Computed values

| Compound | Symmetry | System | lab value | Functional | Remark | Result |
|---|---|---|---|---|---|---|
| In₂Ti₂O₇ | C2/m | - | - | r2SCAN meta-GGA | - | a-axis length 6.493 Å; lattice constant b 9.065 Å; c-axis lattice parameter 5.208 Å; density 4.822 g/cm³; average nearest-neighbor distance 1.882 Å; conventional unit-cell parameter β 100.7 ° |
| SrRu₂O₆ | P-31m | +1.6% biaxial strain in the (10-10) plane | unstrained SrRu2O6 (layered hexagonal, Ru honeycomb, P-31m): highest zone-centre phonon = 632.5 cm⁻¹ (powder, 300 K, polarized Raman) | GAM | without LO-TO splitting | highest optical phonon frequency at Γ 609 cm-1 |
| ordered HgBr₁.₅I₀.₅ | Cm | - | - | BEEF-vdW | without LO-TO splitting | highest optical phonon frequency at Γ 236 cm-1 |
| chalcopyrite magnesium germanium phosphide | - | - | - | r2SCAN meta-GGA | - | atomic volume 22.1 A^3/atom |
| CsK₂Cl₃ | P-3m1 | - | - | HSE06 hybrid DFT | - | density 2.471 g/cm³; average nearest-neighbor distance 3.251 Å; a-axis length 4.635 Å; c-axis lattice parameter 11.46 Å; average of the 6 shortest interatomic distances from the Cl site 3.292 Å |
| Mg₄CuAg₃Sb₄ | P-43m | - | - | r2SCAN meta-GGA | - | density 6.069 g/cm³; average nearest-neighbor distance 2.730 Å; a-axis length 6.429 Å; Ag–neighbour distance averaged over the 8 closest atoms 2.811 Å; Cu–neighbour distance averaged over the 8 closest atoms 2.707 Å |
| Ti3TaC2As2 | P3m1 | - | - | RPA@r²SCAN | - | heat of formation -0.90 eV per atom |
| MgTiNiCu | F-43m | - | - | MACE-MPA-0 (machine-learned potential) | - | compression modulus 106 GPa |
| wolframite-type NiMoO4 | P2/c | +2% biaxial strain in the (010) plane | unstrained NiMoO4 (C2/m): ordered moment = 1.62 μB (for Ni, 1.5 K, neutron powder diffraction) | r2SCAN meta-GGA | not the ground state | maximum atom-resolved spin moment 1.659 μB; strain energy per atom 7.324 meV atom⁻¹; average in-plane stress (tensile positive) 5.477 GPa |
| SrInAgSe₃ | Cmcm | - | - | HLE16 | - | calculated smallest direct gap 0.805 eV |
| Au₃SbSe₄ | P-43m | - | - | PET-MAD-S 1.6 (machine-learned potential) | - | atomic volume 23.6 A^3/atom |
| selenium dioxide | Fdd2 | - | SeO2 (downeyite, P42/mbc): density = 4.161 g/cm³ (X-ray) | DFT (PBEsol) | - | density 4.417 g/cm³; average nearest-neighbor distance 1.720 Å; lattice constant b 9.927 Å; c-axis lattice parameter 4.300 Å; average of the 4 shortest interatomic distances from the Se site 1.894 Å |
| rhombohedral tungsten disulfide | - | +2.4% uniaxial strain along [1-100] | WS2 (P63/mmc): highest zone-centre phonon = 438 cm⁻¹ (at 300 K, by infrared reflectance, on a pressed pellet) | rev-vdW-DF2 | without LO-TO splitting | highest optical phonon frequency at Γ 421 cm-1 |
| RbCdYF₆ | P312 | - | - | SevenNet-0 (machine-learned potential) | - | heat of formation -3.14 eV per atom |
| zirconium disulfide | P6₃mc | - | - | rev-vdW-DF2 | - | highest phonon frequency at q = 0 for the cell used in the calculation 341.4 cm-1 |
| YAgSeS | P3m1 | 3 + 3 superlattice | - | DFT (PBEsol) | - | atomic volume 23.7 A^3/atom |